formula, symmetry, system, expt., functional, remark, result
LaNbO₃, Pm3̄m, -, -, GGA-PBEsol, -, lowest optical phonon at the zone centre (negative if imaginary) 32.32 cm⁻¹
monoclinic B₃Ni₄, -, -, volume 8.52 Å³/atom (diffraction), PET-OMAD-S (machine-learned potential), -, volume 8.3 Å³ per atom
tetragonal barium dicarbide, -, -, -, HSE06@PBE, -, calculated band gap 2.78 eV
zirconium dialuminide, Fddd, -, ZrAl2 (P63/mmc): formation enthalpy -162 kJ/mol (Knudsen effusion), rSCAN, doubtful: it includes the strain energy of another functional's geometry, formation energy -0.24 eV per atom
InN₂Sc, I4₁/amd, -, -, SevenNet-0+D3(BJ) (machine-learned potential), -, volume 12.0 Å³ per atom
SnHgSeTe, Pmm2, +4.5% uniaxial strain along [010], -, GGA-PBEsol, -, "density of states within about 0.2 eV of the Fermi level 0.255 states/eV per atom; mean Fermi velocity 7.480 10⁵ m/s; uniaxial stress, positive in tension 3.389 GPa"
Mo₃PtTe₈, Pmm2, biaxially strained by -0.75% in the (010) plane, -, LDA, -, density of states within about 0.4 eV of the Fermi level 0.378 states/eV per atom
Al₄As₂NP, P4̄2m, under 2 GPa, -, SevenNet-0 (machine-learned potential), -, volume 18.4 Å³ per atom
TiNbRu2, Pmma, -, -, GGA-PBE, -, formation energy -0.48 eV per atom
Ga₂SeTe, P3m1, -, -, r²SCAN+D3(BJ), -, density 5.244 g/cm³; mean distance to the nearest neighbour 2.495 Å; lattice constant a 3.921 Å; lattice constant c 16.46 Å; mean distance from the Ga site to its 4 nearest neighbours 2.530 Å
BBr₃Ca₃N₂, R32, biaxially strained by +2% in the (0001) plane, -, LDA, -, calculated band gap 3.20 eV
Ge₅Si₅Sn₂, Pm, -, -, MACE-MPA-0 (machine-learned potential), -, shear modulus (Hill average) 33.85 GPa; Young's modulus (Hill average) 87.81 GPa
BiLi₂NbO₆, R3, "[0001] axis strained by +2%, remaining dimensions unchanged", -, LDA, -, electron effective mass 0.61 electron masses
NbSn3S8, R-3m, -, -, MACE-MPA-0 (machine-learned potential), -, lowest optical phonon at the zone centre (negative if imaginary) 41.56 cm⁻¹
Ga₂InN₃, P3m1, -, -, GGA-PBEsol, -, calculated band gap 0.22 eV
Sb₂Se₂Te, -, two-dimensional crystal, -, GGA-PBEsol, doubtful, ionization energy 4.98 eV
Al₂O₆ScY, P4/mmm, -, -, GGA-PBEsol, -, volume 9.7 Å³ per atom
HgMgTe₃Zn, Imm2, -, -, GGA-PBEsol, -, calculated band gap 0.67 eV
AsP₂, P2₁/m, -, -, PBE+D3, -, density of states within about 0.4 eV of the Fermi level 0.329 states/eV per atom
dicobalt phosphide, Fm3̄m, biaxially strained by +1.5% in the (001) plane, -, GGA-PBEsol, -, lowest optical phonon at the zone centre (negative if imaginary) 288.1 cm⁻¹
Fe₂O₆PbTi, R3, "under biaxial strain of +1% in the (0001) plane, other dimensions fixed", -, PBE+U, -, magnetic moment 0.00 μB per atom
MoNbO₅, Amm2, -, -, GGA-PBEsol, -, volume 13.4 Å³ per atom
Co3S4, Fd-3m, +1.5% biaxial strain in the (110) plane, -, GGA-PBEsol, -, calculated band gap 0.00 eV
Bi3GaTe6, -, "sheet, on the lattice of Bi3SbTe6", -, GGA-PBEsol, -, calculated smallest direct gap 0.661 eV